Crystal & System & Theory & Average volume per atom [Å³/atom] & lab value \\
\hline
hexagonal dinickel silicide & at 6 GPa & r²SCAN & 10.4 & Ni2Si (P63/mmc) at ambient pressure: volume 10.51 Å³/atom (diffraction) \\